Calculated properties

With DFT-PBE, we obtain for a (10-10) slab of HfMoP (P-62m, hexagonal) (12.0 Å thin film) an E_surf of 2.23 J m⁻².
With HSE06@PBE, we obtain for Sn_In in a sheet of BiInS3 (1 of 7 replaced) (remark: doubtful) an EA of 4.92 eV.
Calculations on a (11-20) slab of Li2SnN2 (P-3m1, trigonal) (8.1 Å thin film) with PBE+D3(BJ) yield an IP of 4.27 eV.
Calculations on TiIn3O6 (R3, rhombohedral) with MACE-MPA-0 (machine-learned potential) yield an E_form of -2.01 eV/atom.
With DFT-r2SCAN, we obtain for GeSiO4 (C2221, orthorhombic) a lattice parameter a of 7.034 Å, a lattice parameter b of 7.042 Å, a c-axis length of 6.940 Å, a crystal density of 3.182 g/cm^3, a mean distance to the closest neighbouring atom of 1.640 Å and a mean separation ⟨d⟩ between germanium and its 4 closest neighbors of 1.735 Å.
Calculations on neutral Ag_Cs in Cs2ScAgCl6 (Fm-3m, cubic) (30-atom simulation cell, with respect to the elemental phases) with AM05 (remark: doubtful: it includes the strain energy of another functional's geometry) yield an E_form of 4.58 eV.
With PET-OMAD-S (machine-learned potential), we obtain for a (10-10) slab of wurtzite GaP (6.7 Å thin film) an E_surf of 0.74 J m⁻². When GaP (F-43m) is measured, the surface energy is 2.6 J/m² (single crystal, (100) face, indentation bend fracture).
With DFT-PBEsol, we obtain for a (010) slab of In3AlGa2P3As3 (Cm, monoclinic) (6.1 Å thin film) a mean distance to the closest neighbouring atom of 2.429 Å, a slab thickness between the outermost nuclei of 4.822 Å and a minimum atomic pair distance r_min of 2.342 Å.
With SCAN, we obtain for a (0001) slab of α-quartz GeO2 (9.5 Å thin film) (remark: doubtful: it includes the strain energy of another functional's geometry) an E_surf of 0.80 J m⁻².
With DFT-PBE, we obtain for AlInBPAs2 (C2221) a mean separation ⟨d⟩ between aluminum and its 4 closest neighbors of 2.405 Å.
Calculations on BaSrTi2O6 (I4mm, tetragonal) with DFT-PBEsol yield an E_form of -3.24 eV/atom.
Calculations on a 2D slab of BiSb3Se3Te3 (Cm, monoclinic) (1-layer slab) with DFT (LDA) yield an IP of 5.35 eV.
With DFT-PBEsol, we obtain for the (100) surface of Sc2O3 (C2/m) (11.3 Å film) an IP of 6.52 eV.
Calculations on a (11-20) slab of SrZn2N2 (P-3m1, trigonal) (7.1 Å thin film) with HSE06@PBE yield an EA of 2.85 eV.
Calculations on NaZnSb (P4/nmm, tetragonal) with DFT-PBEsol yield a lattice parameter a of 4.396 Å, a c-axis length of 7.399 Å, a crystal density of 4.880 g/cm^3, a mean distance to the closest neighbouring atom of 2.903 Å and a minimum atomic pair distance r_min of 2.748 Å. Experimentally, NaZnSb (P4/nmm) has a = 4.42, c = 7.478 Å (tetragonal PbClF (Cu2Sb) type, single crystal, 173 K, single-crystal X-ray diffraction).
With DFT-PBEsol, we obtain for Al_Sn in SnSi4C5 (Cm, monoclinic) (1 of 5 replaced) a lattice parameter a of 10.50 Å, a lattice parameter b of 3.133 Å, a c-axis length of 7.771 Å, an average distance from the dopant site to its 4 nearest neighbors of 2.018 Å and a relative change in volume per atom of -1.177 %.